DFT results

Calculations on CoIr (space group I41/amd) with DFT (r2SCAN) yield a bulk elastic modulus of 268 GPa.
With DFT (PBEsol), we obtain for monoclinic manganese(VI) oxide (MnO$_3$) (space group P2/c) (remark: the magnetic order is undecided) a largest site-resolved magnetic moment of 0.20 μ_B, a magnetization of 0.00 T, a magnitude of the spin polarization at the Fermi level of 0.00 % and an E(lowest non-FM order) − E(FM) of 0.0 meV per magnetic atom.
With r2SCAN+D4, we obtain for VZn2 (space group P6/mmm) a mass density of 7.11 g/cm3, a formation energy with respect to competing phases of 44 meV/atom and an electronic DOS g(E$_F$) of 0.60 per eV per atom.
Calculations on NiTeO3 (space group R-3) with r2SCAN+U yield a volume of 15.2 Å³/atom.
Calculations on orthorhombic cobalt nickel boride (Co$_4$NiB) (space group Cmcm) (double counting: fixed, bands: pbesol, kelvin: 600) with PBEsol+DMFT at 600 K with a fixed double counting yield a percentage of magnetic-ion-derived states at the poorer edge of the DMFT gap E$_g$, reported as 0 if E$_g$ is zero or set by a wide band of 0.00 % and an average long-lived magnetic moment of the Co atoms from DMFT of 1.12 μ_B.
With DFT (r2SCAN), we obtain for trigonal zinc nitride (Zn$_5$N$_3$) (space group P$\bar{3}$m1) an E$_f$ of 0.01 eV atom⁻¹.
Calculations on U2TiC2 (space group C2/m) with DFT (r2SCAN) yield an E$_f$ of -0.47 eV atom⁻¹.
Calculations on trigonal Hf-Nb-Fe compound Hf$_2$NbFe (space group P3m1) with DFT (r2SCAN) yield an E$_f$ of -0.05 eV atom⁻¹.
With r2SCAN+rVV10, we obtain for ZnB4Sb3 (space group P1, #1) an E$_f$ of 0.10 eV atom⁻¹.
With DFT (r2SCAN), we obtain for SrCuS2O6 (space group P-1) (remark: the magnetic order is undecided) a largest site-resolved magnetic moment of 0.44 μ_B, a magnetization of 0.06 T, a magnitude of the spin polarization at the Fermi level of 74 % and an E(lowest non-FM order) − E(FM) of 0.0 meV per magnetic atom.
Calculations on triclinic iridium tantalum oxide (IrTaO$_5$) (space group P$\bar{1}$) with r2SCAN+rVV10 yield a mass density of 9.43 g/cm3, a formation energy with respect to competing phases of 121 meV/atom, a cohesive energy of 6.18 eV atom⁻¹ and an electronic DOS g(E$_F$) of 0.17 per eV per atom.
Calculations on orthorhombic cobalt oxyhydroxide (CoO(OH)) (space group Pnma) with r2SCAN+rVV10 yield a bulk elastic modulus of 177 GPa.
With DFT (r2SCAN), we obtain for Hf3Ti2Co2Pd13 (space group P4/mmm) (remark: the magnetic order is undecided) a largest site-resolved magnetic moment of 1.37 μ_B.
With DFT (r2SCAN), we obtain for rhombohedral Cu-In compound Cu$_6$In (space group R$\bar{3}$) an E$_f$ of 0.02 eV atom⁻¹.
With DFT (r2SCAN), we obtain for AlF (space group P4/mmm) a volume of 13.6 Å³/atom.
With DFT (r2SCAN), we obtain for monoclinic barium zinc tin selenide (BaZnSnSe$_4$) (space group Cc) an E$_f$ of -1.13 eV atom⁻¹.
Calculations on LiSr8Ti4Os3O24 (space group Pm-3m) with r2SCAN+U (remark: the magnetic order is undecided) yield a magnetic moment of 0.07 μ_B/atom.
With DFT (PBEsol), we obtain for rhombohedral V$_3$CS$_2$ (space group R$\bar{3}$m) a bulk elastic modulus of 208 GPa.
With r2SCAN+U, we obtain for rhombohedral cobalt platinum gallium oxide (CoPtGa$_2$O$_6$) (space group R$\bar{3}$m) a magnetic moment of 0.00 μ_B/atom.
Calculations on Sc6V6C2NH (space group Ima2) with DFT (r2SCAN) (remark: the magnetic order is undecided) yield a largest site-resolved magnetic moment of 1.60 μ_B, a magnetization of 0.03 T and a magnitude of the spin polarization at the Fermi level of 38 %.
Calculations on CoAlCr2N4 (space group R-3m) with DFT (r2SCAN) yield a magnetic moment of 0.00 μ_B/atom.
With DFT (r2SCAN), we obtain for Fe3ScIr2O9 (space group P63/mcm) a magnetic moment of 0.00 μ_B/atom.
Calculations on monoclinic iron cobalt silicide (FeCoSi$_2$) (space group P2$_1$) with DFT (r2SCAN) yield a magnetic moment of 0.26 μ_B/atom.
Calculations on SiO2 (space group P213) with r2SCAN0 yield an E$_f$ of -3.09 eV atom⁻¹. Experimentally, SiO2 (alpha quartz, P3121) has a formation enthalpy of -910.7 kJ/mol (single crystal, 298.15 K).
With r2SCAN+rVV10, we obtain for monoclinic GeTaSe$_4$ (space group Pm) a mass density of 6.45 g/cm3, a formation energy with respect to competing phases of 42 meV/atom, a cohesive energy of 4.45 eV atom⁻¹ and an electronic DOS g(E$_F$) of 0.14 per eV per atom.
Calculations on CoGaNbO6 (space group P-1) with r2SCAN+U yield a volume of 9.9 Å³/atom.
Calculations on tetragonal strontium manganese oxide (Sr$_3$MnO$_5$) (space group P4/nmm) with r2SCAN+U yield a largest site-resolved magnetic moment of 2.53 μ_B, a magnetization of 0.00 T and an E(lowest non-FM order) − E(FM) of -65 meV per magnetic atom.
Calculations on monoclinic Sr-Ca-Nd-Co compound SrCaNd$_2$Co$_4$ (space group Pm) with DFT (r2SCAN) yield a mass density of 5.22 g/cm3, a formation energy with respect to competing phases of 74 meV/atom and an electronic DOS g(E$_F$) of 0.62 per eV per atom.
Calculations on cubic cobalt(II) oxide (space group Fm$\bar{3}$m) with r2SCAN+U yield a volume of 9.7 Å³/atom. Experimentally, CoO (Fm-3m) has a volume of 9.65 Å³/atom (diffraction).
With r2SCAN+U+rVV10, we obtain for monoclinic iron chromium oxide (Fe$_2$Cr$_2$O$_9$) (space group C2/m) a bulk elastic modulus of 63 GPa.
Calculations on the (201) surface of Mn4CoAu (space group P42/mmc) with DFT (r2SCAN) yield an E$_{surf}$ of 1.73 J m⁻².
Calculations on Ti3Ga2 (space group I4/mmm) with DFT (r2SCAN) yield a magnetic moment of 0.00 μ_B/atom.